Calculated properties

In experiments on unstrained MgTe (P63mc), the volume is 33.00 Å³/atom (diffraction). When wurtzite MgTe ((0001) in-plane biaxial strain of -1.5%) is calculated with r2SCAN, the volume is 33.1 Å³ per atom.

When ZrIn3 (I4/mmm) (+2.4% biaxial strain in the (001) plane) is calculated with r2SCAN+D3(BJ)-ATM, the volume is 22.8 Å³ per atom.

We ran PBEsol on SrMgScPt2 (I-4m2) and found that its volume is 21.9 Å³ per atom.

When tetragonal FrInO2 (I-42d) (-2% uniaxial deformation along [100]) is calculated with r2SCAN, the volume is 21.9 Å³ per atom.

When orthorhombic Hg2ZnSeTe2 (Imm2) (at 3 GPa) is calculated with PBEsol+D3(BJ), the volume is 27.7 Å³ per atom.

When trigonal Mg2Y2LuIn (P-3m1) is calculated with MS-PBEl, the volume is 26.5 Å³ per atom.

When K3SeO4H (P-43m) is calculated with MACE-MPA-0 (machine-learned potential), the volume is 20.4 Å³ per atom.

We ran LDA on zincblende GaSb (F-43m) and found that its volume is 27.7 Å³ per atom.

We ran HSE06 on PbS2 (I4/mcm) (+1.2% uniaxial strain along [100]) and found that its volume is 23.8 Å³ per atom.

When monoclinic ordered K1.5Na0.5HOCl (Pm) is calculated with r2SCAN, the volume is 19.7 Å³ per atom.

When BaLuB2O6 (R-3) is calculated with OFR2, the volume is 13.7 Å³ per atom.

When tetragonal Pd2Cu2InSn (I4mm) ((110) in-plane biaxial strain of -0.8%) is calculated with r2SCAN, the volume is 16.5 Å³ per atom.

When Ce4Mn4SiGe3 (I4mm) (at 15 GPa) is calculated with HSE06, the volume is 16.7 Å³ per atom.

When trigonal HfMo2O8 (P-3m1) ((0001) in-plane biaxial strain of -3.6%) is calculated with vdW-DF, the volume is 16.5 Å³ per atom.

When monoclinic SrWO4 (P2/c) is calculated with PBEsol, the volume is 13.7 Å³ per atom.

We ran PBEsol on cubic Y2CuPd (Fm-3m) and found that its volume is 20.5 Å³ per atom.